First-principles data

Compound; Space group; System; experimental value; Method; Remark; m_e* [mₑ]
triclinic C6Al2Cl10N2S4; P-1, triclinic; -; -; BEEF-vdW; doubtful; 2.19
Na2PtC6N6; P-31m; +1.5% biaxial strain in the (0001) plane, other dimensions held; -; SCAN; -; 3.44
Fr3RbBrCl3; Amm2; -; -; PBEsol; -; 0.35
rhombohedral Al7Sb5As2; R3m, rhombohedral; +1% biaxial strain in the (0001) plane; -; PBEsol; -; 0.18
C18H8N4O2; C2/m; -; -; r²SCAN+D4; doubtful; 1.48
tetragonal sodium scandium hydride (Na2ScH5); P4/mmm, tetragonal; -; -; r²SCAN; -; 0.92
orthorhombic bismuth sulfide (Bi2S3); Pccn, orthorhombic; +0.8% biaxial strain in the (001) plane; Bi2S3 (Pnma): electron mass = 0.76 m_e (polycrystal, 3.4e+19 carriers per cm³, 295 K); r²SCAN; doubtful; 0.36
tetragonal ordered K3Zn0.5Cd0.5H5; I-42m, tetragonal; -; -; r²SCAN; -; 0.61
monoclinic ordered ZnSe0.2Te0.8; Cm, monoclinic; +1% uniaxial strain along [001]; -; mBJ; -; 0.17
monoclinic rubidium barium cadmium sulfide (Rb2BaCd2S4); C2/m, monoclinic; on the lattice of Cs2BaCd2S4; -; HSE06; -; 0.30
monoclinic indium sulfide (In2S3); Cc, monoclinic; -1.5% uniaxial strain along [010]; -; mBEEF; -; 0.28
orthorhombic PbHg3STe3; Pmm2, orthorhombic; -; -; PBEsol; doubtful; 0.29